Simulation summary

Compound, Symmetry, System, experiment, Method, Remark, Result
RuTaWV, "F-43m, No. 216", -, -, HSE06, doubtful, avg. Fermi velocity vF 3.506 10⁵ m/s
CsCl-type PdCa, "Pm-3m, No. 221", -, -, BLYP, doubtful, avg. Fermi velocity vF 4.977 10⁵ m/s
SnIn, "Pm-3m, No. 221", -, -, HSE06, -, avg. Fermi velocity vF 15.39 10⁵ m/s
Au2RhSc, "P4/mmm, No. 123", -, -, SCAN, doubtful, avg. Fermi velocity vF 4.883 10⁵ m/s
GaInIr2, "P4/mmm, No. 123", -, -, r²SCAN, doubtful, avg. Fermi velocity vF 8.374 10⁵ m/s
AlZr2Hf, "P4/mmm, No. 123", -, -, LDA, doubtful, avg. Fermi velocity vF 2.932 10⁵ m/s
RuCaAs, "P-6m2, No. 187", -, -, HSE06, doubtful, avg. Fermi velocity vF 4.220 10⁵ m/s
NiRuW2, "Pmm2, No. 25", -, -, GGA-PBEsol, -, avg. Fermi velocity vF 3.571 10⁵ m/s; Hill shear modulus 113.9 GPa; VRH-averaged elastic modulus E 303.9 GPa; Poisson's ratio νH in the Hill approximation 0.334; longitudinal wave speed cL in a polycrystal 5.372 km s⁻¹; shear sound speed (polycrystalline) 2.679 km s⁻¹
CaMg3, "Pm-3m, No. 221", -, -, LDA, doubtful, avg. Fermi velocity vF 7.005 10⁵ m/s
GaYGe2, "P4/mmm, No. 123", -, -, LDA, doubtful, avg. Fermi velocity vF 7.935 10⁵ m/s
Zn2ZrTi, "Fm-3m, No. 225", -, -, LDA, doubtful, avg. Fermi velocity vF 2.743 10⁵ m/s
ZnRuY2, "P4/mmm, No. 123", -, -, revTPSS, doubtful, avg. Fermi velocity vF 4.655 10⁵ m/s
InLi2, "I4/mmm, No. 139", on the lattice of Mg2In, -, rev-vdW-DF2, doubtful, avg. Fermi velocity vF 8.959 10⁵ m/s
L12 Ni3Ge, Pm-3m, -4.5% biaxial strain in the (111) plane, -, LDA, -, "avg. Fermi velocity vF 1.718 10⁵ m/s; E(ε) − E(0) 75.13 meV atom⁻¹; average in-plane normal stress (+ tensile, − compressive) -28.05 GPa"
NaSrBa2, "Cmmm, No. 65", on the lattice of Ba2SrCa, -, HSE06, doubtful, avg. Fermi velocity vF 3.016 10⁵ m/s
bcc vanadium, -, -1.5% uniaxial strain along [111], "unstrained V (Im-3m): plasma energy = 5.16 eV (Drude fit by eye to infrared optical constants), plasma energy = 5.2 eV", GGA-PBEsol, -, "avg. Fermi velocity vF 4.078 10⁵ m/s; isotropically averaged Drude plasma energy 8.443 eV; unscreened plasma energy in the basal plane 8.436 eV; ħω_p,c 8.457 eV; ρ × λ (directional average) 3.357 10⁻¹⁶ Ω m²; ρλ perpendicular to the c-axis 3.346 10⁻¹⁶ Ω m²"
iron monosilicide, "Pm-3m, No. 221", -1% biaxial strain in the (110) plane, -, GGA-PBEsol, -, "avg. Fermi velocity vF 1.661 10⁵ m/s; E(ε) − E(0) 2.894 meV atom⁻¹; average in-plane normal stress (+ tensile, − compressive) -4.640 GPa"
IrCa2B, "R3m, No. 160", -, -, LDA, doubtful, avg. Fermi velocity vF 3.702 10⁵ m/s
ZnCu2Au, "Pmmm, No. 47", -, -, r²SCAN+rVV10, -, avg. Fermi velocity vF 10.27 10⁵ m/s
Cu3Li, "Pm-3m, No. 221", -, -, GGA-PBEsol, doubtful, avg. Fermi velocity vF 7.537 10⁵ m/s
AlIn2La, "P4/mmm, No. 123", -, -, SCAN, doubtful, avg. Fermi velocity vF 6.548 10⁵ m/s
CsCl-type PdMn, -, +1% biaxial strain in the (110) plane, -, r²SCAN+rVV10, not the ground state; doubtful, avg. Fermi velocity vF 5.498 10⁵ m/s
Au3Pt, "C2/m, No. 12", +2.4% biaxial strain in the (001) plane, -, r²SCAN+SOC, -, avg. Fermi velocity vF 7.450 10⁵ m/s
La3Ca, "P-6m2, No. 187", -, -, HSE06, doubtful, avg. Fermi velocity vF 2.223 10⁵ m/s